Simulation summary

Experiment gives Ag2CrO4 (Pnma) a volume of 13.99 Å³/atom (diffraction). At the HSEsol level, orthorhombic Ag<sub>2</sub>CrO<sub>4</sub> (silver chromate) (space group Pnma) shows a V/N of 13.6 Å^3/atom.
According to r²SCAN, D03 Fe<sub>3</sub>Ga has a ΔE<sub>f</sub> of -0.06 eV per atom.
Measurements on AuSn4 (η, Aea2) find a formation enthalpy of -38.7 kJ/mol (273 K). At the PBE0 level, eta-AuSn<sub>4</sub> (space group Ccce) shows a ΔE<sub>f</sub> of 0.01 eV per atom.
Experiment gives BaZnF4 (Cmc21) a volume of 14.81 Å³/atom (100 K, diffraction). According to vdW-DF3-opt2, orthorhombic BaZnF<sub>4</sub> (barium zinc fluoride) (space group Cmc2<sub>1</sub>) has a V/N of 14.8 Å^3/atom.
In experiments on CaBr2 (Pnnm), the volume is 32.74 Å³/atom (diffraction). According to revTPSS, CaCl2-type CaBr2 (space group Pnnm) has a V/N of 33.5 Å^3/atom.
Measurements on Ge3V5 (I4/mcm) find a formation enthalpy of -331.8 kJ/mol (tetragonal, 298 K). According to r²SCAN, tetragonal Ge<sub>3</sub>V<sub>5</sub> (space group I4/mcm) has a ΔE<sub>f</sub> of -0.42 eV per atom.
At the vdW-DF-cx level, mullite-type BiMn<sub>2</sub>O<sub>5</sub> (remark: in its own antiferromagnetic order) shows a total magnetic moment per atom of 0.00 Bohr magnetons per atom.
Measurements on BP (F-43m) find a volume of 11.77 Å³/atom (diffraction). At the PBE level, zinc-blende BP (space group F-43m) shows a V/N of 11.8 Å^3/atom.
At the HSE06 level, orthorhombic perovskite sodium manganese trifluoride shows a K<sub>0</sub> of 64 GPa.
Measurements on LuNi2B2C (I4/mmm) find a C11 of 293.9 GPa (77 K, ultrasonic phase method) and a C12 of 163.4 GPa (77 K, ultrasonic phase method). At the LAK level, LuNi2B2C (space group I4/mmm) shows a rigidity modulus μ of the isotropic aggregate of 83.6 GPa, an E (polycrystalline average) of 219 GPa, a polycrystalline Poisson's ratio ν of 0.312, a C<sub>11</sub> of 292 GPa, a C<sub>12</sub> of 179 GPa and a C<sub>13</sub> of 119 GPa.
According to BLYP, KTP-type thallium titanyl phosphate has a static relative permittivity of 25.0.
According to RPBE, MAX-phase CGeTi<sub>2</sub> has a ΔE<sub>f</sub> of -0.78 eV per atom.
As measured, TlS (I4/mcm) has a formation enthalpy of -52.72 kJ/mol (298 K). At the optB88-vdW level, tetragonal TlS (space group I4/mcm) shows a ΔE<sub>f</sub> of -0.27 eV per atom.
When AlHfNi2 (Fm-3m) is measured, the formation enthalpy is -0.6032 eV/atom (high-temperature direct synthesis calorimetry). At the r²SCAN+D3 level, Heusler AlHfNi<sub>2</sub> shows a ΔE<sub>f</sub> of -0.65 eV per atom.
When CdCr2S4 (Fd-3m) is measured, the volume is 19.05 Å³/atom (diffraction). According to r²SCAN0, spinel cadmium chromium sulfide (space group Fd-3m) has a V/N of 19.4 Å^3/atom.
Experiment gives CdGeP2 (I-42d) a = 5.741, c = 10.775 Å (chalcopyrite, 298 K). According to r²SCANh, chalcopyrite CdGeP2 (space group I-42d) has an a-axis length of 5.750 Å and a lattice parameter c of 10.799 Å.
Measurements on Mg2Si (Fm-3m) find a bulk modulus of 57 GPa. At the HSE06+D3 level, cubic Mg<sub>2</sub>Si (magnesium silicide) (space group Fm-3m) shows a K<sub>0</sub> of 64 GPa.
Measurements on GaP (F-43m) find a smallest direct gap of 2.8 eV (zincblende, 0 K). According to HSE06, cubic gallium phosphide (on the r2SCAN structure) has a theoretical direct band gap of 2.80 eV.
Experimentally, InPd (Pm-3m) has a = 3.246 Å (CsCl type). According to PBE+D3, B2 InPd has an a-axis length of 3.259 Å.
Experimentally, ZnS (F-43m) has a band gap of 3.6 eV (sphalerite, at Γ). According to vdW-DF3-opt2, zinc-blende ZnS (space group F-43m) has a theoretical direct band gap of 1.99 eV.
According to HSE06, monoclinic BiO<sub>12</sub>P<sub>3</sub>Pb<sub>3</sub> (space group Cc) has a ΔE<sub>f</sub> of -1.97 eV per atom.
In experiments on IrLu (Pm-3m), the volume is 18.46 Å³/atom (diffraction). According to PBEsol, B2 IrLu has a V/N of 18.2 Å^3/atom.
At the rev-vdW-DF2 level, cubic Al<sub>2</sub>Co<sub>3</sub>O<sub>12</sub>Si<sub>3</sub> (space group Ia-3d) shows a Co spin moment of 2.54 μ_B.
According to vdW-DF3-opt2, hexagonal B<sub>2</sub>Co<sub>3</sub>Lu (space group P6/mmm) has a Co spin moment of 0.00 μ_B.
Experimentally, CrCl3 (C2/m) has an optical gap of 3.1 eV (monoclinic layered, optical transmission). According to revPBE, CrCl3 (space group C2/m) (remark: it relaxed far from the starting structure) has a theoretical bandgap of 1.69 eV.
According to vdW-DF2, BaLa2In2Se7 (space group Pbam) has a ΔE<sub>f</sub> of -1.49 eV per atom.
At the r²SCAN+rVV10 level, monoclinic samarium niobate shows a V/N of 12.8 Å^3/atom.
According to PBEsol, C14 Mn<sub>2</sub>Nb (remark: in its own antiferromagnetic order) has a total magnetic moment per atom of 0.00 Bohr magnetons per atom.
In experiments on CaGeO3 (Pnma), the bulk modulus is 194 GPa (orthorhombic perovskite, single crystal, high-pressure single-crystal X-ray diffraction). According to PET-OMAD, Reuss's bound at 300 K, on a structure that the potential relaxed and DFT didn't, CaGeO3 perovskite (space group Pnma) has a K<sub>0</sub> of 173 GPa.
In the lab, Sr3(PO4)2 (R-3m) shows a bulk modulus of 89.5 GPa (powder, room-temperature synchrotron XRD in multianvil press to 20 GPa). At the r²SCAN, Reuss's bound at 300 K level, α-strontium phosphate shows a K<sub>0</sub> of 88 GPa.
In the lab, ZnTe (F-43m) shows a longitudinal speed of sound of 3.8 km/s (298 K) and a Debye temperature of 223 K (zincblende, from elastic constants, low-temperature limit). According to r²SCAN+D4, cubic ZnTe (zinc telluride) (space group F-43m) has a longitudinal sound speed c<sub>l</sub> of 3.88 km s⁻¹, a shear wave velocity of 2.12 km s⁻¹ and a Θ<sub>D</sub> of 229 K.
At the vdW-DF2 level, MoSi2-type Hf2Cu (space group I4/mmm) shows a ΔE<sub>f</sub> of -0.18 eV per atom.